First-principles data

Task: estimate the PBEsol result for Ba1 N6 (P2_1/m).
Answer: lattice parameter a 5.421 Å, lattice constant b 4.338 Å, c 9.540 Å and angle β between lattice vectors a and c 99.30 deg
In experiments on it, a = 5.448, b = 4.399, c = 9.613 Å (single crystal, single-crystal X-ray diffraction, on the paper's own axes).